How well do first-principles methods describe Mg3Pr (Fm-3m)?

Lattice constant a. Experiment gives 7.388 Å (BiF3 type (D03)), 7.415 Å (diffraction), 7.38 Å and 7.37 Å (cubic). Calculations give 7.344 Å with DFT-PBEsol.

Volume. In the lab it is 25.48 Å³/atom (diffraction). Calculations give 25.57 Å³/atom with DFT (r2SCAN), 24.75 Å³/atom with DFT-PBEsol, 25.41 Å³/atom with MACE-MPA-0 (machine-learned potential) and 25.38 Å³/atom with r2SCAN+rVV10.

Formation energy. Experiment gives -46.7 kJ/mol, or -0.121 eV/atom (formation enthalpy). Calculations give -0.148 eV/atom with r2SCAN+rVV10, -0.15 eV/atom with DFT (r2SCAN) and -0.12 eV/atom with MACE-MPA-0 (machine-learned potential).

Density. In the lab it is 3.485 g/cm³ (Fe3Al type, single crystal). Calculations give 3.46 g/cm³ with DFT (r2SCAN), 3.5 g/cm³ with r2SCAN+rVV10 and 3.586 g/cm³ with DFT-PBEsol.